DFT results

1. Ba2FeMoO6 (R-3m): DFT-r2SCAN net magnetic moment μ 0.40 Bohr magnetons per atom; vs experiment: Ba2FeMoO6 (Fm-3m): saturation moment per atom 0.36 μB (powder, SQUID magnetometry)
2. MoPO4 (Pnma): r2SCAN+U net magnetic moment μ 0.00 Bohr magnetons per atom
3. BaLaFe7 (R-3m): DFT-r2SCAN net magnetic moment μ 1.92 Bohr magnetons per atom
4. CoFe2CrO6 (R3): r2SCAN+U net magnetic moment μ 0.30 Bohr magnetons per atom
5. Rb2BaI4 (I-42d): r2SCAN+rVV10 net magnetic moment μ 0.00 Bohr magnetons per atom
6. Ni21Ru2B6 (Fm-3m): DFT-PBEsol net magnetic moment μ 0.13 Bohr magnetons per atom
7. Cu2AuSn (Pmmn): DFT-r2SCAN net magnetic moment μ 0.00 Bohr magnetons per atom
8. Cs5Co2Fe2O9 (P1): r2SCAN+rVV10 (remark: the magnetic order is undecided) net magnetic moment μ 0.06 Bohr magnetons per atom
9. LiBaAlSb2 (I-4m2): r2SCAN+rVV10 net magnetic moment μ 0.00 Bohr magnetons per atom
10. MoGaGe (P3_212): DFT-r2SCAN net magnetic moment μ 0.00 Bohr magnetons per atom
11. AgZn2BS4 (I-42m): r2SCANh net magnetic moment μ 0.00 Bohr magnetons per atom
12. Sc2AsSe (P4/mmm): DFT-r2SCAN net magnetic moment μ 0.00 Bohr magnetons per atom
13. ZnCl2 (R-3m): DFT-r2SCAN net magnetic moment μ 0.00 Bohr magnetons per atom
14. TmPtP (P-6m2): DFT-r2SCAN (remark: 4f moments left out) net magnetic moment μ 0.00 Bohr magnetons per atom
15. In3GaAl2O9 (Cm): DFT-r2SCAN net magnetic moment μ 0.00 Bohr magnetons per atom
16. perovskite-type SmRh3B: DFT-r2SCAN (remark: 4f moments left out; the magnetic order is undecided) net magnetic moment μ 0.12 Bohr magnetons per atom